Calculated properties

Formula, Space group, Theory, Remark, Result, measured
cobalt tin telluride (Co2Sn3Te3), "R-3, #148", HSE06 hybrid DFT, -, theoretical energy gap 1.07 eV, -
rubidium magnesium neptunium telluride (RbMgNpTe3), "Cmcm, #63", r2SCAN+rVV10, -, local magnetic moment on Np 3.86 Bohr magnetons, -
NbLa3O4S3, "Pna2_1, #33", r2SCAN shifted to the HSE06 gap, -, direct absorption edge (α = 1 μm⁻¹) 3.61 eV; theoretical energy difference ΔE (absorption onset minus band gap) 0.04 eV; direct absorption edge (α = 10 μm⁻¹) 3.73 eV; direct contribution to the absorption coefficient at 589 nm 0.00 per μm; limiting efficiency of a 0.5-micrometre-thick solar cell based on the direct absorption spectrum 0.9 %, -
thallium cerium copper fluoride (TlCeCu2F8), "I422, #97", r2SCAN+U, -, average electron effective mass 6.80 m0, -
Y-Mg-Ir compound Y2MgIr, "P4/mmm, #123", r2SCAN meta-GGA, -, mean Bader basin volume V_Bader of Y 17.6 Å^3; mean Bader basin volume V_Bader of Mg 27.6 Å^3; mean Bader basin volume V_Bader of Ir 33.1 Å^3, -
strontium bismuth gallium selenide (Sr2BiGaSe5), "Cmc2_1, #36", r2SCAN+rVV10, -, Bi 6s electron count per atom (filled states) 2.0; barycentre of the filled part of the Bi 6s band referenced to the valence band edge E_v -9.98 eV; Bi 6p electron count per atom (filled states) 2.3; Ga 4s electron count per atom (filled states) 1.1; barycentre of the filled part of the Ga 4s band referenced to the valence band edge E_v -7.04 eV; Ga 4p electron count per atom (filled states) 1.8, -
Mg-Ag-Zn compound Mg5AgZn4, "P4/mmm, #123", r2SCAN meta-GGA, -, bare intraband plasma frequency ħω_p 7.67 eV; minimum Drude plasma frequency over polarization directions 6.85 eV; energy of the lowest plasmon mode 11.12 eV; localized surface plasmon resonance quality factor −ε_1/ε_2 at 633 nm 2.8; solar absorptance of an opaque sample 14 %; visible light transmittance of a 10 nm film 22 %, -
Sc-Fe-Rh compound Sc4FeRh5, "P4/mmm, #123", r2SCAN meta-GGA, -, mean Bader basin volume V_Bader of Sc 9.9 Å^3; mean Bader basin volume V_Bader of Fe 11.4 Å^3; mean Bader basin volume V_Bader of Rh 21.6 Å^3, -
tantalum osmium telluride (TaOsTe4), "Pmn2_1, #31", r2SCAN+rVV10, -, plasma frequency 1.63 eV; RMS Fermi velocity 2.81 ×10⁵ m/s; ρλ 56.3 ×10⁻¹⁶ Ω m²; plasma frequency along the direction where it is lowest 0.80 eV; largest principal plasma frequency 2.48 eV; product of resistivity and electron mean free path along the most favourable axis 26.4 ×10⁻¹⁶ Ω m², -
MnNa2Ge2Se6, "I4/mcm, #140", r2SCAN+rVV10, -, ab-plane hole mass 1.3 m0; hole effective mass along c 7.8 m0, -
Hf-Ni-Pt-Zn compound Hf3Ni2PtZn3, "P-62m, #189", r2SCAN meta-GGA, -, plasma frequency 3.97 eV; RMS Fermi velocity 4.09 ×10⁵ m/s; ρλ 13.4 ×10⁻¹⁶ Ω m²; plasma frequency along the direction where it is lowest 3.31 eV; largest principal plasma frequency 5.03 eV; product of resistivity and electron mean free path along the most favourable axis 8.53 ×10⁻¹⁶ Ω m², -
C30H36Br2N2O4, P-1, r2SCAN+rVV10 shifted to the HSE06 gap, -, n_∞ 1.81; optical dielectric constant 3.27; refractive index at a wavelength of 589 nm 1.93; Δn(λ → ∞) 0.411; optical birefringence at 589 nm 0.560; direct absorption edge (α = 1 μm⁻¹) 2.59 eV, -
Au-Al compound Au5Al, "C2/m, #12", r2SCAN meta-GGA, -, mean Bader basin volume V_Bader of Au 19.3 Å^3; mean Bader basin volume V_Bader of Al 5.9 Å^3, -
Hf-Fe-Al compound Hf2FeAl3, "R-3m, #166", r2SCAN meta-GGA, -, ε_2^inter(0.5 eV) 45; ε_2^inter(0.75 eV) 41; ε_2^inter(1 eV) 28; ε_2^inter(1.25 eV) 26; ε_2^inter(1.5 eV) 25; ε_2^inter(2 eV) 17, -
MnRh3H4, Pm-3m, r2SCAN meta-GGA, -, real part of the dielectric constant at a wavelength of 633 nm 2.4; ε″(633 nm) 26, -
aragonite calcium carbonate, -, r2SCAN meta-GGA, -, incompressibility 77 GPa, bulk modulus = 66.5 GPa (high-pressure X-ray diffraction)
cerium gallium telluride (CeGaTe2), "P2_1/m, #11", r2SCAN+rVV10, -, average electron effective mass 2.50 m0, -
rubidium potassium lead oxide (RbKPbO3), "C2/c, #15", r2SCAN meta-GGA, -, main component V_zz of the EFG tensor at Rb 3.73 ×10²¹ V/m²; EFG asymmetry parameter η at the Rb site 0.95; absolute value of eQV_zz/h at the rubidium nucleus 12.0 MHz; position of the highest-frequency peak in the rubidium NQR spectrum 6.87 MHz; main component V_zz of the EFG tensor at K 2.53 ×10²¹ V/m²; EFG asymmetry parameter η at the K site 0.28, -
thallium dysprosium thulium sulfide (Tl4Dy3TmS8), "R-3m, #166", r2SCAN+rVV10, 4f levels left out, energy above the convex hull 1 meV per atom; crystal density 7.06 g cm⁻³; ΔE_f with SOC -1.703 eV per atom, -
CuAsS2, R-3, r2SCAN meta-GGA, -, average electron effective mass 1.70 m0, -
thulium rhenium oxide (Tm6ReO12), "R-3, #148", r2SCAN meta-GGA, -, magnetic moment at the rhenium sites with 4f moments omitted 0.46 Bohr magnetons, -
CaPb3Cl4F4, P4mm, r2SCAN meta-GGA, -, mean Bader basin volume V_Bader of Ca 12.8 Å^3; mean Bader basin volume V_Bader of Pb 20.5 Å^3; mean Bader basin volume V_Bader of Cl 27.5 Å^3; mean Bader basin volume V_Bader of F 12.8 Å^3, -
calcium platinum silicide (Ca2Pt2Si), "C2/c, #15", r2SCAN meta-GGA, -, DOS(E_F) (with SOC) 0.42 per eV per atom; atomization energy per atom with SOC 4.89 eV per atom, -
calcium actinium iridium oxide (CaAc2IrO6), "P2_1/c, #14", r2SCAN meta-GGA, -, volume per atom 14.4 Å³/atom, -